As measured, GaP (F-43m) has a highest zone-centre phonon of 367.3 cm⁻¹ (zinc blende, 300 K, Raman scattering). DFT (PBEsol) gives zinc-blende GaP (remark: without LO-TO splitting) a highest-frequency Γ mode without LO–TO splitting of 357 cm^-1.
PET-OMAD-S (machine-learned potential) gives B1 HfC (pressurized to 4 GPa) (remark: without LO-TO splitting) a highest-frequency Γ mode without LO–TO splitting of 422 cm^-1.
RPBE predicts that cubic ReO3 (#221) (remark: without LO-TO splitting) has a highest-frequency Γ mode without LO–TO splitting of 667 cm^-1.
Measurements on Cu3TaS4 (P-43m) find a highest zone-centre phonon of 413 cm⁻¹ (nanostructure, Raman). DFT (PBEsol) gives copper tantalum sulfide (Cu3TaS4) (#121) (remark: without LO-TO splitting) a highest-frequency Γ mode without LO–TO splitting of 411 cm^-1.
DFT (PBEsol) predicts that calcium nitride (Ca2N) (#166) (+1.5% isotropic strain within the (0001) plane) (remark: without LO-TO splitting) has a highest-frequency Γ mode without LO–TO splitting of 390 cm^-1.
PET-OMAD-S (machine-learned potential) gives rock-salt HfN (#225) (remark: without LO-TO splitting) a highest-frequency Γ mode without LO–TO splitting of 518 cm^-1.
Measurements on CuInSe2 (I-42d) find a highest zone-centre phonon of 212 cm⁻¹ (unpolarised far-infrared reflectivity). PET-OMAD-S (machine-learned potential) predicts that chalcopyrite CuInSe2 (remark: without LO-TO splitting) has a highest-frequency Γ mode without LO–TO splitting of 208 cm^-1.
DFT (PBEsol) predicts that the Ti-Co-Ag compound TiCoAg2 (#99) (remark: without LO-TO splitting) has a highest-frequency Γ mode without LO–TO splitting of 277 cm^-1.
Measurements on NbC (Fm-3m) at ambient pressure find a zone-centre TO phonon of 17 THz, or 567 cm⁻¹ (zone-centre optical mode, TO and LO not distinguished). MEAM (force field) predicts that B1 NbC (pressurized to 7.5 GPa) (remark: without LO-TO splitting) has a highest-frequency Γ mode without LO–TO splitting of 535 cm^-1.
DFT (PBEsol) predicts that cuprostibite (Cu2Sb) (remark: without LO-TO splitting) has a highest-frequency Γ mode without LO–TO splitting of 198 cm^-1.
DFT (PBEsol) predicts that HfZrCSi (#123) (remark: without LO-TO splitting) has a highest-frequency Γ mode without LO–TO splitting of 476 cm^-1.
revPBE predicts that NbIr3 (Pm-3m) (remark: without LO-TO splitting) has a highest-frequency Γ mode without LO–TO splitting of 162 cm^-1.
DFT (PBEsol) predicts that the Ta-Al compound TaAl (#123) (remark: without LO-TO splitting) has a highest-frequency Γ mode without LO–TO splitting of 302 cm^-1.
DFT (PBEsol) gives the Ag-Zn compound AgZn2 (#140) (remark: without LO-TO splitting) a highest-frequency Γ mode without LO–TO splitting of 244 cm^-1.
Experimentally, LuVO4 (I41/amd) at ambient pressure has a highest zone-centre phonon of 899 cm⁻¹ (Raman). DFT (PBEsol) gives zircon LuVO4 (pressurized to 3 GPa) (remark: without LO-TO splitting) a highest-frequency Γ mode without LO–TO splitting of 923 cm^-1.
DFT (PBEsol) predicts that the Ti-Cu compound TiCu (#62) (remark: without LO-TO splitting) has a highest-frequency Γ mode without LO–TO splitting of 282 cm^-1.
DFT (PBEsol) predicts that potassium hydride (KH) (#225) (remark: without LO-TO splitting) has a highest-frequency Γ mode without LO–TO splitting of 481 cm^-1.
DFT (PBEsol) gives Al2BP3 (#119) (remark: without LO-TO splitting) a highest-frequency Γ mode without LO–TO splitting of 640 cm^-1.
r2SCAN meta-GGA predicts that B2 MgAg (pressurized to 10 GPa) (remark: without LO-TO splitting) has a highest-frequency Γ mode without LO–TO splitting of 250 cm^-1.
DFT (PBE) gives the Co-W compound CoW2 (#225) (remark: without LO-TO splitting) a highest-frequency Γ mode without LO–TO splitting of 183 cm^-1.
Experimentally, Si0.5Ge0.5 (diamond-type random alloy, Fd-3m) has a highest zone-centre phonon of 490 cm⁻¹ (film, 300 K, Raman scattering). DFT-LDA gives zinc-blende SiGe (remark: without LO-TO splitting) a highest-frequency Γ mode without LO–TO splitting of 416 cm^-1.
When NaBr (Fm-3m) is measured, the highest zone-centre phonon is 135 cm⁻¹ (film, far-infrared transmission). DFT (PBEsol) predicts that sodium bromide (NaBr) (#63) (remark: without LO-TO splitting) has a highest-frequency Γ mode without LO–TO splitting of 163 cm^-1.
DFT (PBE) predicts that gamma-MoC (pressurized to 2.5 GPa) (remark: without LO-TO splitting) has a highest-frequency Γ mode without LO–TO splitting of 599 cm^-1.
r2SCAN meta-GGA predicts that Ni3Hf2S2 (R-3m) (remark: without LO-TO splitting) has a highest-frequency Γ mode without LO–TO splitting of 350 cm^-1.